DFT results

- cubic nickel oxide (NiO) in Fm-3m: DFT-PBEsol (remark: doubtful; without LO-TO splitting) top zone-centre optical mode 355 1/cm [measured: highest zone-centre phonon 399 cm⁻¹ (at room temperature, by infrared reflectivity, on a single crystal)]
- Fe3Co2Pt in P-3m1: EAM (force field) (remark: without LO-TO splitting) top zone-centre optical mode 294 1/cm
- rutile GeO2 in P42/mnm, +1.5% biaxial strain in the (001) plane: DFT-PBE (remark: without LO-TO splitting) top zone-centre optical mode 762 1/cm [measured: unstrained GeO2 (rutile, P42/mnm): highest zone-centre phonon 870 cm⁻¹ (B2g Raman)]
- tetragonal Ti$_2$WMoAl$_{12}$ in P4/mmm: PET-OMat-S (machine-learned potential) (remark: without LO-TO splitting) top zone-centre optical mode 366 1/cm
- tetragonal Ti$_2$CN in P4/mmm, -0.8% uniaxial strain along [100]: PET-MAD-S 1.6 (machine-learned potential) (remark: without LO-TO splitting) top zone-centre optical mode 573 1/cm
- orthorhombic boron thiophosphate (BPS$_4$) in I222, +3.6% biaxial strain in the (001) plane: PBEsol+D3(BJ) (remark: without LO-TO splitting) top zone-centre optical mode 711 1/cm
- orthorhombic CsLiO in Cmcm: PBE+U+D3 (remark: without LO-TO splitting) top zone-centre optical mode 856 1/cm
- zinc selenide (ZnSe), on the lattice of ZnS: DFT-PBE (remark: without LO-TO splitting) top zone-centre optical mode 254 1/cm [measured: unstrained ZnSe (zinc blende, F-43m): highest zone-centre phonon 205 cm⁻¹ (powder, 300 K, Raman scattering)]
- WMoS$_4$, 2D slab, -1% biaxial strain in its plane: DFT-PBE (remark: without LO-TO splitting) top zone-centre optical mode 452 1/cm
- rhombohedral Au$_2$O$_3$Br in R-3m: SevenNet-0 (machine-learned potential) (remark: without LO-TO splitting) top zone-centre optical mode 482 1/cm
- tantalum disulfide (TaS$_2$), 2D slab: MACE-MPA-0 (machine-learned potential) (remark: without LO-TO splitting) top zone-centre optical mode 355 1/cm
- tetragonal TiCoZn$_2$ in P4/mmm: SevenNet-0 (machine-learned potential) (remark: without LO-TO splitting) top zone-centre optical mode 234 1/cm